First-principles data

Formula, Symmetry, System, Method, Remark, Result, experimental value
1T-TiSe2, P-3m1, at 1.5 GPa, rev-vdW-DF2, -, electronic DOS in a window of about ±0.2 eV centered on the Fermi energy 0.337 states/eV per atom; average vF 4.012 10⁵ m/s, -
eitelite C₂MgNa₂O₆, -, -, MACE-MPA-0 (machine-learned potential), -, formation energy per atom -2.05 eV per atom, -
SrPbRu2O6, Pmma, Pmma order with 67% unlike pairs, HSE06, -, maximum local spin moment 1.198 Bohr magnetons, -
Co₃NiSi₈ (cobalt nickel silicide), Cmmm, -, PBEsol, -, mean atomic volume 12.6 Å3/atom, -
GeSb₄SnTe₈, C2/m, -, LDA, doubtful: the gap is so narrow that the bands may be crossed or inverted, calculated band-gap energy 0.12 eV, -
TaCo3, R-3m, at 15 GPa, PBEsol, -, mean atomic volume 11.0 Å3/atom, TaCo3 (R-3m) at ambient pressure: volume 12.21 Å³/atom (diffraction)
BiCl₃ (bismuth chloride), Pm-3m, "biaxially strained by +2% in the (001) plane, cell otherwise fixed", PBE, -, "elastic strain energy 8.510 meV per atom; average in-plane normal stress (+ tensile, − compressive) 1.635 GPa", -
intermetallic WCo₂, P-3m1, -, r²SCAN, doubtful, net magnetization 1.01 μB/atom, -
Ga2S3, R-3c, -, CHGNet 0.3.0 (machine-learned potential), without LO-TO splitting, ω_max(Γ) 297 cm-1, "Ga2S3 (Cc): highest zone-centre phonon 411 cm⁻¹ (powder, infrared spectroscopy)"
GaAs (gallium arsenide), P6₃/mmc, at a pressure of 1.5 GPa, r2SCAN+rVV10, doubtful: it relaxed to a cell whose proportions differ from the given one's by over 8%, incompressibility 48 GPa, GaAs (F-43m) at ambient pressure: bulk modulus 74.7 GPa
CdSeTeZn, R3m, +1.6% isotropic strain within the (0001) plane, Stillinger-Weber (force field), -, softest optical mode frequency at q = 0 (negative if unstable) 68.67 cm-1, -
rhombohedral Ca3SiO5, R3m, -, PBE, -, formation energy per atom -3.00 eV per atom, "formation enthalpy -2929 kJ/mol (hatrurite, 298 K)"